compound & space group & case & observed & theory & remark & theoretical smallest direct gap [eV] \\
\hline
Ge & P43212 & - & - & HSE06 & doubtful: the step to a band edge, which was taken from another method's bands, may not hold here & 0.749 \\
LaLuSc2O6 & I-42m & - & - & HSE03 & - & 4.634 \\
tantalum niobium oxide (TaNbO$_{5}$) & Pm, #6 & +1.5% strain applied along the [001] axis & - & HSE06@PBE & - & 4.383 \\
Mg$_{3}$PAs & Cmme, #67 & +2.4% uniaxial deformation along [001], cell otherwise fixed & - & optB88-vdW & - & 0.394 \\
SnPbSeTe & Pmn21 & at 6 GPa & - & PBE & doubtful: the gap is so narrow that the bands may be crossed or inverted & 0.422 \\
ZnSn2GeO4 & Cm & at 4 GPa & - & rev-vdW-DF2 & - & 1.317 \\
indium aluminum antimonide (In$_{2}$AlSb$_{3}$) & I-4m2, #119 & - & - & r²SCAN & - & 0.608 \\
Zr$_{5}$SiN$_{8}$ & I-4, #82 & - & - & mBJ & - & 2.087 \\
H2CdO2 & P-3m1 & -0.5% biaxial strain in the (0001) plane & - & HSE06@PBE & - & 3.749 \\
AlBP$_{2}$ & R3m, #160 & - & - & HSE06@PBE & - & 2.292 \\
InGa2PAs2 & Imm2 & -3% biaxial strain in the (001) plane, other dimensions held & - & LDA & - & 0.648 \\
strontium hafnium titanium oxide (Sr$_{3}$HfTi$_{2}$O$_{9}$) & P4/mmm, #123 & - & - & r²SCAN & - & 2.573 \\
GeSnS$_{2}$Se$_{2}$ & - & atomically thin sheet & - & PBE & - & 0.674 \\
Ga2TeSe & P-6m2 & at 3 GPa & GaTe0.5Se0.5 (alloy, monoclinic, C2/m): band gap = 1.8 eV (nanostructure, photoluminescence) & LDA & doubtful: the gap is so narrow that the bands may be crossed or inverted & 0.125 \\
zirconium titanium oxide (ZrTi$_{3}$O$_{8}$) & P-4m2, #115 & (001)-plane biaxial strain: +2.4% & - & r²SCAN & - & 2.440 \\
Ge2N2O & Cmc21 & - & - & HSE06@PBE & - & 4.094 \\
CsCl-type lithium chloride & - & - & LiCl (NaCl structure, Fm-3m): band gap = 9.4 eV & HSE06 & - & 6.499 \\
BAlN$_{2}$ & P-6m2, #187 & - & - & PBE0@PBE & - & 5.078 \\
Sn$_{2}$Si$_{2}$SO$_{7}$ & Cm, #8 & - & - & PBE0@PBE & - & 3.011 \\
double perovskite Ba$_{2}$ScNbO$_{6}$ & Fm-3m, #225 & - & - & PBE0 & - & 4.892 \\
Ge$_{2}$SnZrO$_{6}$ & Fm-3m, #225 & - & - & HSE06@PBE & - & 3.037 \\
bismuth manganese sulfide (BiMnS$_{3}$) & C2/m, #12 & (010)-plane biaxial strain: +0.75% & - & LDA & - & 0.678 \\
In$_{5}$P$_{4}$As & I-4m2, #119 & - & - & WC & - & 0.410 \\
2H beta-gallium selenide & - & under 1 GPa & GaSe (P63/mmc) at ambient pressure: smallest direct gap = 1.97 eV (powder, diffuse reflectance) & HSE06@PBE & - & 1.624 \\
HT-clinoenstatite magnesium metasilicate & - & (001)-plane biaxial strain: -3% & unstrained MgSiO3 (enstatite, Pbca): band gap = 8.8 eV (300 K, normal-incidence specular reflectance) & r2SCAN+rVV10 & - & 5.651 \\
thallium chloride (TlCl) & Fm-3m, #225 & - & TlCl (Pm-3m): smallest direct gap = 3.42 eV & HSE06 & - & 3.157 \\
Hg4GeS6 & Cc & +1.5% biaxial strain in the (001) plane & - & HSE06@PBE & - & 1.097 \\
copper indium gallium oxide (Cu$_{2}$InGaO$_{4}$) & P-3m1, #164 & [1-100], [0001] shear strain component = +2.25% & - & HSE06 & - & 3.014 \\
GeSi2N4 & Pm & +1% biaxial strain in the (001) plane & - & GFN1-xTB (tight binding) & - & 4.100 \\
magnesium oxide (MgO) & - & - & band gap = 7.5 eV (rocksalt, approximate value) & PW91 & - & 4.282 \\
HfSSe & - & atomically thin sheet, both in-plane lattice constants changed by +0.75% & - & HSEsol & - & 2.339 \\
indium gallium phosphide (In$_{3}$GaP$_{4}$) & P-43m, #215 & - & In0.75Ga0.25P (P63mc): band gap = 1.6 eV (nanostructure, 10 K, photoluminescence assigned to band-to-band emission) & HSEsol & - & 1.364 \\